DFT results

K2Li3AlSe4 (No. 21) by PBE → magnetization M 0.00 Bohr magnetons per atom
Eu2AlTaO6 (No. 12) by PBE → magnetization M 1.40 Bohr magnetons per atom
VTcF6 (No. 148) by PBE+U → magnetization M 0.00 Bohr magnetons per atom
τ-boride Ni20Al3B6 by r²SCAN → magnetization M 0.00 Bohr magnetons per atom
Si (elemental silicon) (No. 180) by r²SCAN → magnetization M 0.00 Bohr magnetons per atom
HgPdF4 (No. 140) by r2SCAN+rVV10 → magnetization M 0.00 Bohr magnetons per atom
V5S8 (pentavanadium octasulfide) (No. 12) by r²SCAN → magnetization M 0.00 Bohr magnetons per atom
CsMgPO4 (caesium magnesium phosphate) (No. 14) by r²SCAN → magnetization M 0.00 Bohr magnetons per atom
LiFeH2 (No. 123) by r²SCAN → magnetization M 0.60 Bohr magnetons per atom
rock-salt EuS (Fm-3m) by r²SCAN → magnetization M 3.50 Bohr magnetons per atom; vs experiment: saturation moment per atom 3.4 μB (powder, saturation magnetization extrapolated to 0 K)
MgZnF4 (No. 119) by PBE → magnetization M 0.00 Bohr magnetons per atom
V3Co2P (Fd-3m) by r²SCAN → magnetization M 0.83 Bohr magnetons per atom
KAgNiF5 (Pmmm) by r2SCAN+U → magnetization M 0.00 Bohr magnetons per atom
Hf2Zr3GaAl3 (No. 193) by r²SCAN → magnetization M 0.11 Bohr magnetons per atom
GdCoO2 (No. 166) by PBE → magnetization M 0.00 Bohr magnetons per atom
LuBiTeS2 (No. 160) by r2SCAN+rVV10 → magnetization M 0.00 Bohr magnetons per atom
AgNb2Te4 (No. 6) by r2SCAN+rVV10 → magnetization M 0.00 Bohr magnetons per atom
Lu2U3O10 (No. 2) by r²SCAN → magnetization M 0.27 Bohr magnetons per atom
YMnNi4 (No. 65) by r²SCAN → magnetization M 0.81 Bohr magnetons per atom
BaAuSn (No. 187) by r²SCAN → magnetization M 0.00 Bohr magnetons per atom
EuSbO2I (No. 63) by r²SCAN → magnetization M 1.40 Bohr magnetons per atom
NpRuB4 (No. 55) by r²SCAN (remark: the magnetic order is undecided) → magnetization M 0.61 Bohr magnetons per atom
Tl2PdSnSe4 (I4/mcm) by r²SCAN → magnetization M 0.00 Bohr magnetons per atom
As2Se2S (Cc) by HSE06+D3 → magnetization M 0.00 Bohr magnetons per atom